Calculated properties

Ca-doped wurtzite ZnO with Ca on 25% of cation sites, stress-free, one quasi-random Zn36Ca12O48 cell by LDA (remark: not checked against measurements) -> lattice constant a 3.324 Å, lattice constant c 5.163 Å
nonpolar layered hexagonal GaN with its layers held flat and zinc substituting for 4.17% of the cations and oxygen for 4.17% of the anions, stress-free, one quasi-random Ga46Zn2N46O2 cell by r²SCAN (remark: not checked against measurements) -> lattice constant a 3.305 Å, lattice constant c 4.749 Å
a (001) superlattice of rutile TiO2 and SiO2, 1 and 1 cation planes in turn, stress-free, space group Cmmm, the ideal rutile cell's axes a ≤ b by r²SCAN+rVV10 (remark: not checked against measurements) -> lattice constant a 4.413 Å, lattice constant b 4.413 Å, lattice constant c 2.787 Å, volume per formula unit 27.13 Å³, largest deviation of a cell angle from 90° 0.6 degrees
La-doped wurtzite GaN with La on 16.7% of cation sites, (0001) film at -2% biaxial strain, one quasi-random Ga40La8N48 cell by GGA-PBEsol (remark: not checked against measurements) -> lattice constant a 3.250 Å, lattice constant c 5.410 Å
perovskite polymorph of LaAlO₃, (111) film at -2% biaxial strain, space group C2/m, pseudocubic axes a ≤ b ≤ c by GGA-PBEsol (remark: not checked against measurements) -> lattice constant a 3.733 Å, lattice constant b 3.748 Å, lattice constant c 3.749 Å, volume per formula unit 52.43 Å³, mean bond angle at the anions that join octahedra 168.9 degrees, largest deviation of a cell angle from 90° 1.4 degrees
perovskite polymorph of SrTiO₃, (110) film at +3% biaxial strain, space group Cc, pseudocubic axes a ≤ b by r²SCAN+rVV10 (remark: not checked against measurements) -> lattice constant a 3.927 Å, lattice constant b 3.927 Å, lattice constant c 4.014 Å, volume per formula unit 61.84 Å³, mean bond angle at the anions that join octahedra 170.1 degrees, largest deviation of a cell angle from 90° 2.6 degrees
alpha-titanium carbosilicide by r²SCAN -> lattice constant a 3.067 Å, lattice constant c 17.680 Å; vs experiment: a = 3.066, c = 17.63 Å (powder X-ray diffraction)
BiPtSe (P2₁3) by r²SCAN -> lattice constant a 6.505 Å; vs experiment: a = 6.42 Å